DFT-PBEsol predicts that a (100) film of GeTe (about 12 Å thick) has an ionization potential of 4.15 eV.

DFT-PBEsol gives the (100) surface of MnP-type PdSi [Pnma] (13.9 Å film) a surface energy of 1.82 J/m2.

DFT-PBEsol gives the (010) surface of Hg2SSe [Cm, no. 8] (8.5 Å thick) a surface energy of 0.17 J/m2.

As measured, Rh (Fm-3m) has a volume of 13.75 Å³/atom (diffraction). PET-OMat-S (machine-learned potential) predicts that hcp Rh has a volume of 14.1 Å³/atom.

SevenNet-0 (machine-learned potential) predicts that the (001) surface of rock-salt ZnO [Fm-3m] (17.1 Å film) has a surface energy of 0.56 J/m2.

SevenNet-0 (machine-learned potential) predicts that Hf2TiSi3C6 [P31m, no. 157] has a shear modulus (Hill average) of 66.55 GPa, a Young's modulus (Hill average) of 179.0 GPa, a highest zone-centre vibration of the computed cell of 760.6 cm⁻¹, an energy of mixing from HfSiC2 and TiSiC2 in the P3m1 structure of -2.040 meV/atom, a Poisson's ratio (Hill average) of 0.345 and a longitudinal speed of sound in a polycrystal of 6.714 km/s.

PW91 gives the (10-10) surface of In5AlN6 [P31m, no. 157] (10.4 Å thick) an ionization potential of 5.39 eV.

DFT (LDA) predicts that KTlTiF6 [P3m1, no. 156] (remark: doubtful: it includes the strain energy of another functional's geometry) has a formation energy of -3.17 eV/atom.

DFT-PBEsol gives a two-dimensional crystal of Sn3S2Se4 [Cm, no. 8] (1L nanosheet) (remark: doubtful: it includes the strain energy of another functional's geometry) a formation energy of -0.37 eV/atom.

PBE0@PBE predicts that a sheet of HfSSe [R3m] (1 layer) (remark: doubtful) has an ionization potential of 7.34 eV.

DFT-PBEsol predicts that the (110) surface of γ-TaNO (3.7 Å thick) has an electron affinity of 4.11 eV.

DFT-PBEsol predicts that Ta2NbVO10 [Pm, no. 6] has an energy of mixing from TaNbO5 and TaVO5 in the P2/m structure of 1.140 meV/atom and a highest zone-centre vibration of the computed cell of 1010 cm⁻¹.

DFT-PBEsol gives IrPd2NiGe2 [P4/nmm, no. 129] a lattice constant a of 3.716 Å and a lattice constant c of 12.51 Å.

PBE0@PBE predicts that the (11-20) surface of CaGaGeH [P3m1, no. 156] (4.2 Å thick) has an electron affinity of 2.81 eV.

When Mg3P2 (Ia-3) is measured, the band gap is 1.6 eV (approximate value). DFT (LDA) gives cubic Mg3P2 a calculated widest gap near the Fermi level of 1.459 eV and a calculated gap between filled and empty levels of 1.459 eV.

HSE06@PBE predicts that the (11-20) surface of HfSiC2 [R3m, no. 160] (9.9 Å thick) has a calculated band gap of 1.50 eV.

DFT (LDA) gives an I-for-Se substitution (ISe) (site 2 of 3) in a sheet of W2Mo2S5Se3 (11.1% I doping) (remark: doubtful) an ionization potential of 4.16 eV.

MACE-MPA-0 (machine-learned potential) predicts that MnFeB2 [Pmc2_1, no. 26] has a bulk modulus of 197 GPa.

PBE+D3(BJ) gives the (11-20) surface of ZnSiN2 [R3m, no. 160] (6.1 Å thick) an ionization potential of 5.58 eV.

r2SCAN+rVV10 gives the neutral Mo vacancy (VMo) (site 3 of 3) in WMo3S3Te5 [Cm, no. 8] (24-atom host supercell) a mean outward shift of the defect site's first shell of neighbours of -0.142 Å and a largest shift of a host atom of 1.931 Å.

DFT-PBE predicts that LaYAl2O6 [P4/mmm, no. 123] has a volume of 10.7 Å³/atom.

optB88-vdW gives a sheet of InGaSeTe [Cm] (1 layer) an ionization potential of 5.63 eV.

DFT-PBEsol predicts that a neutral Ga antisite on the In site (GaIn) in In2GaAlO6 [P-6m2, no. 187] (30-atom host supercell) has a mean outward shift of the defect site's first shell of neighbours of -0.127 Å and a largest shift of a host atom of 0.129 Å.

PET-OMAD-S (machine-learned potential) gives TaGeSi [P3_212, no. 153] a volume of 15.1 Å³/atom.

optB88-vdW predicts that a Ga-for-In substitution (GaIn) (10-fold site) in InTe [I4/mcm, no. 140] (1 out of 16) has a calculated gap between filled and empty levels of 0.000 eV.

Measurements on GaS (P63/mmc) find an ionisation energy of 6.5 eV. HSE06@PBE gives a two-dimensional crystal of 2H-GaS (2L) an ionization potential of 6.41 eV.

DFT-PBEsol gives the (110) surface of MnFeNi2 [P4/mmm, no. 123] (5.6 Å thick) a work function of 4.15 eV.

MACE-MPA-0 (machine-learned potential) gives the (11-20) surface of Zn2SSe [R3m, no. 160] (5.8 Å thick) a surface energy of 0.38 J/m2.

rev-vdW-DF2 gives Ge substituting for Si (next to 6 Ni and 3 Pd) in PdNiSi [P31m] (1 in 9) (remark: doubtful: it includes the strain energy of another functional's geometry) a substitution energy of 0.92 eV.

DFT (LDA) gives the (101) surface of Zr2Ir [I4/mcm, no. 140] (6.4 Å thick) (remark: doubtful: it includes the strain energy of another functional's geometry) a surface energy of 2.28 J/m2.

DFT (LDA) predicts that NiAs-type TiS has a density of states within about 0.2 eV of the Fermi level of 0.566 states/eV per atom and a mean Fermi velocity of 2.820 10⁵ m/s.

DFT-PBEsol predicts that the (100) surface of PtPdSi2 [Pmn2_1, no. 31] (5.3 Å thick) has a mean distance to the nearest neighbour of 2.383 Å, a distance between the film's outermost nuclei of 3.402 Å and a shortest distance between two atoms of 2.364 Å.